In experiments on CuFeO2 (R-3m), the formation enthalpy is -127.3 kcal/mol (single crystal, 298 K). Calculations on delafossite cuprous ferrite with r²SCAN0 yield a ΔE_f of -1.52 eV per atom.
With r2SCAN, we obtain for a random alloy of Hf0.233Sm0.767N (Fm-3m) a ΔE_f of -1.79 eV per atom.
With optB86b-vdW, we obtain for Ir3Ge7-type molybdenum antimonide a ΔE_f of 0.00 eV per atom.
With r²SCAN+rVV10, we obtain for Y3IrTe2 (Immm) a ΔE_f of -1.30 eV per atom.
With r2SCAN, we obtain for triclinic KF5 (#2) a ΔE_f of -1.03 eV per atom.
With r2SCAN, we obtain for orthorhombic CrNi5Pt2 (#55) a ΔE_f of -0.11 eV per atom.
Calculations on triclinic Mg2ScI6 (#2) with r²SCAN+rVV10 yield a ΔE_f of -1.23 eV per atom.
With vdW-DF3-opt2, we obtain for hexagonal VCo3 (#194) a ΔE_f of -0.21 eV per atom.
In the lab, SmBi (Fm-3m) shows a formation enthalpy of -215.9 kJ/mol (powder, 300 K, direct isoperibolic reaction calorimetry). With r²SCAN+rVV10, we obtain for NaCl-type samarium bismuthide a ΔE_f of -1.19 eV per atom.
Measurements on ZnFe2O4 (Fd-3m) find a formation enthalpy of -1179.1 kJ/mol (cubic, 298 K). Calculations on spinel zinc ferrite (#227) with HSEsol yield a ΔE_f of -1.74 eV per atom.
In experiments on VPt2 (Immm), the formation enthalpy is -111.6 kJ/mol (direct synthesis calorimetry at 1473 K). With PBE0, we obtain for MoPt2-type VPt2 (Immm) a ΔE_f of -0.74 eV per atom.
Experiment gives OsSb2 (Pnnm) a formation enthalpy of -22.2 kJ/mol, or -0.0767 eV/atom (powder, high-temperature direct synthesis calorimetry). With optB88-vdW, we obtain for marcasite-type osmium diantimonide a ΔE_f of 0.03 eV per atom.